Calculated properties

[PET-OMat-S (machine-learned potential)] Sn2Si4CGe5 in P3m1, #156: softest optical mode frequency at q = 0 (negative if unstable) = 32.72 cm⁻¹
[GGA-PBEsol] lithium hydride (LiH) in Fm-3m, #225, +3.6% shear strain between [110] and [001]: softest optical mode frequency at q = 0 (negative if unstable) = 627.3 cm⁻¹, mean clamped-ion dielectric constant = 4.720, zero-frequency electronic refractive index (directional average) = 2.172; vs lab value: unstrained LiH (Fm-3m): refractive index = 1.9 (prism indices at 436-589 nm extrapolated to infinite wavelength); unstrained LiH (NaCl type, Fm-3m): electronic permittivity = 3.6 (infrared reflectivity oscillator fit)
[GFN1-xTB (tight binding)] ordered Si0.5Ge0.25Sn0.25 in P-4m2, #115, +2% biaxial strain in the (001) plane: softest optical mode frequency at q = 0 (negative if unstable) = 47.52 cm⁻¹
[SevenNet-l3i5 (machine-learned potential)] WTaGeSi3 in P4mm, #99: softest optical mode frequency at q = 0 (negative if unstable) = 96.40 cm⁻¹
[GGA-PBEsol] ordered Mg0.25Zn0.75O in R3m, #160: softest optical mode frequency at q = 0 (negative if unstable) = 69.06 cm⁻¹
[GGA-PBEsol] ordered Cd0.5Zn0.5O in Pmc2_1, #26: softest optical mode frequency at q = 0 (negative if unstable) = 51.95 cm⁻¹
[PET-OMat-S (machine-learned potential)] YGaSb2 in C222_1, #20: softest optical mode frequency at q = 0 (negative if unstable) = 35.44 cm⁻¹
[GGA-PBE] hexagonal vanadium diboride, +1.6% uniaxial strain along [1-100]: softest optical mode frequency at q = 0 (negative if unstable) = 450.4 cm⁻¹
[LDA] RbAgF3 in Pm-3m, #221, +1% uniaxial strain along [111], other dimensions held: softest optical mode frequency at q = 0 (negative if unstable) = 69.75 cm⁻¹
[SevenNet-0 (machine-learned potential)] Ag3Bi2SbS6 in P-3m1, #164: softest optical mode frequency at q = 0 (negative if unstable) = -93.12 cm⁻¹
[PET-MAD-S 1.6 (machine-learned potential)] W2MoGeSi5 in I4mm, #107: softest optical mode frequency at q = 0 (negative if unstable) = 109.7 cm⁻¹
[PBE+D3(BJ)] SnSSe in P6_3mc, #186, +1.6% biaxial strain in the (0001) plane: softest optical mode frequency at q = 0 (negative if unstable) = 28.39 cm⁻¹
[AM05] D022 niobium trialuminide in I4/mmm, #139, +2.25% shear strain between [110] and [001]: softest optical mode frequency at q = 0 (negative if unstable) = 176.6 cm⁻¹
[r²SCAN] SrNaIn2 in Fm-3m, #225: softest optical mode frequency at q = 0 (negative if unstable) = 53.66 cm⁻¹
[GGA-PBE] Sc3BSn in Pm-3m, #221: softest optical mode frequency at q = 0 (negative if unstable) = 123.6 cm⁻¹
[GGA-PBEsol] TaSbO5 in I4mm, #107: softest optical mode frequency at q = 0 (negative if unstable) = -149.7 cm⁻¹, mean clamped-ion dielectric constant = 3.559
[GGA-PBEsol] SnSi2Ge3 in I-4m2, #119, -1.5% biaxial strain in the (001) plane: softest optical mode frequency at q = 0 (negative if unstable) = 55.07 cm⁻¹
[MACE-MPA-0 (machine-learned potential)] GeSi2 in C2/m, +3.6% uniaxial strain along [100]: softest optical mode frequency at q = 0 (negative if unstable) = 111.2 cm⁻¹
[MACE-MPA-0 (machine-learned potential)] Ga6N5P in Cm, #8: softest optical mode frequency at q = 0 (negative if unstable) = 98.28 cm⁻¹
[MACE-MPA-0 (machine-learned potential)] KLaHfRuO6 in F-43m, #216: softest optical mode frequency at q = 0 (negative if unstable) = -176.4 cm⁻¹
[MACE-MPA-0 (machine-learned potential)] AuSbW2O8 in P2, #3: softest optical mode frequency at q = 0 (negative if unstable) = -110.4 cm⁻¹
[PBE+D3(BJ)] zirconium tetrachloride (ZrCl4) in P2/c, #13, +1.2% uniaxial strain along [100]: softest optical mode frequency at q = 0 (negative if unstable) = 39.56 cm⁻¹, mean clamped-ion dielectric constant = 3.353, zero-frequency electronic refractive index (directional average) = 1.831
[GGA-PBE] rock-salt SnSe in Fm-3m, -2.4% biaxial strain in the (110) plane: softest optical mode frequency at q = 0 (negative if unstable) = -33.53 cm⁻¹
[modified Tersoff (force field)] hexagonal diamond silicon, -2.25% biaxial strain in the (0001) plane: softest optical mode frequency at q = 0 (negative if unstable) = 188.8 cm⁻¹
[MEAM (force field)] MnFeNi2 in Pmm2, #25: softest optical mode frequency at q = 0 (negative if unstable) = 45.93 cm⁻¹
[PET-OMat-S (machine-learned potential)] Na2MgMn3O8 in R-3m, #166: softest optical mode frequency at q = 0 (negative if unstable) = 190.2 cm⁻¹
[Stillinger-Weber (force field)] wurtzite zinc sulfide in P6_3mc, #186, +2.4% shear strain between [11-20] and [1-100]: softest optical mode frequency at q = 0 (negative if unstable) = 84.67 cm⁻¹
[SevenNet-l3i5 (machine-learned potential)] Cs4RhPtF12 in P-3m1, #164: softest optical mode frequency at q = 0 (negative if unstable) = 29.64 cm⁻¹
[MACE-MPA-0 (machine-learned potential)] CrMoN2 in P6_3/mmc, #194: softest optical mode frequency at q = 0 (negative if unstable) = 126.5 cm⁻¹
[r²SCAN] TiW in P2_1/m, #11, +1.5% biaxial strain in the (001) plane: softest optical mode frequency at q = 0 (negative if unstable) = 133.4 cm⁻¹
[MACE-MPA-0 (machine-learned potential)] In3AlO6 in R3, -3.6% biaxial strain in the (0001) plane: softest optical mode frequency at q = 0 (negative if unstable) = 132.4 cm⁻¹
[GGA-PBEsol] SrPbZr2O6 in I-42m, #121, +3% biaxial strain in the (001) plane: softest optical mode frequency at q = 0 (negative if unstable) = -117.8 cm⁻¹